## rhombohedral intermetallic Pd2Co3 (space group #166)
PBEsol results
near-Fermi-level density of states (DOS, window half-width ≈ 0.2 eV): 1.032 states/eV per atom
spin polarization P close to the Fermi level: -69.48 %
highest spin moment of any atom: 1.976 μ_B

## rhombohedral ordered Hf0.5Zr0.5C (space group #166)
rev-vdW-DF2 results
near-Fermi-level density of states (DOS, window half-width ≈ 0.2 eV): 0.141 states/eV per atom

## hexagonal titanium nickel antimonide TiNi2Sb (space group #194)
WC results
near-Fermi-level density of states (DOS, window half-width ≈ 0.2 eV): 0.732 states/eV per atom

## hexagonal hafnium carbide Hf3C2 (space group #194), at 1.5 GPa
LDA (VWN) results
near-Fermi-level density of states (DOS, window half-width ≈ 0.2 eV): 0.264 states/eV per atom

## TaVTe8 (space group P422), +1.2% biaxial strain in the (110) plane
PBE results
near-Fermi-level density of states (DOS, window half-width ≈ 0.2 eV): 0.294 states/eV per atom
spin polarization P close to the Fermi level: 1.86 %
highest spin moment of any atom: 0.770 μ_B
energy difference ΔE with respect to the unstrained lattice: 1.905 meV/atom
average in-plane stress (tensile positive): 0.820 GPa

## rhombohedral InGaNAs (space group #160), -2% biaxial strain in the (11-20) plane
PBEsol results
near-Fermi-level density of states (DOS, window half-width ≈ 0.2 eV): 0.295 states/eV per atom

## α-manganese monotelluride, -4.5% uniaxial strain along [0001], other dimensions held
PBE results
remark: doubtful
near-Fermi-level density of states (DOS, window half-width ≈ 0.2 eV): 0.283 states/eV per atom

## trigonal ordered Ge0.5Si2Sn0.5C2 (space group #156)
PBEsol results
near-Fermi-level density of states (DOS, window half-width ≈ 0.2 eV): 0.159 states/eV per atom

## high-temperature hexagonal caesium copper trichloride
LDA results
near-Fermi-level density of states (DOS, window half-width ≈ 0.2 eV): 1.294 states/eV per atom
highest spin moment of any atom: 0.000 μ_B
experimental value: CsCuCl3 (P6122): ordered moment 0.58 μB (for Cu, at 4.2 K, by neutron diffraction, on a single crystal)

## orthorhombic molybdenum titanium sulfide MoTiS4 (space group #65)
PBEsol results
near-Fermi-level density of states (DOS, window half-width ≈ 0.2 eV): 0.673 states/eV per atom

## rhombohedral CSi3 (space group #160)
optB86b-vdW results
near-Fermi-level density of states (DOS, window half-width ≈ 0.2 eV): 0.189 states/eV per atom
mean Fermi velocity ⟨v_F⟩: 6.454 10⁵ m/s

## monoclinic Ru2CSi (space group #4)
PBEsol results
near-Fermi-level density of states (DOS, window half-width ≈ 0.2 eV): 0.334 states/eV per atom

## trigonal ordered W0.5Mo0.5N (space group #156), +0.75% biaxial strain in the (11-20) plane
AM05 results
near-Fermi-level density of states (DOS, window half-width ≈ 0.2 eV): 0.648 states/eV per atom
energy difference ΔE with respect to the unstrained lattice: 1.958 meV/atom
average in-plane stress (tensile positive): 3.540 GPa

## Sn2CGe (space group R3m), +1% uniaxial strain along [1-100]
optB88-vdW results
near-Fermi-level density of states (DOS, window half-width ≈ 0.2 eV): 0.184 states/eV per atom
mean Fermi velocity ⟨v_F⟩: 4.369 10⁵ m/s

## orthorhombic Hf2Zr2CN3 (space group #44), -2% biaxial strain in the (010) plane
PBEsol results
near-Fermi-level density of states (DOS, window half-width ≈ 0.2 eV): 0.257 states/eV per atom
energy difference ΔE with respect to the unstrained lattice: 21.07 meV/atom
average in-plane stress (tensile positive): -14.84 GPa

## monoclinic ordered Sn0.4Ge0.6 (space group #8)
LDA results
near-Fermi-level density of states (DOS, window half-width ≈ 0.2 eV): 0.060 states/eV per atom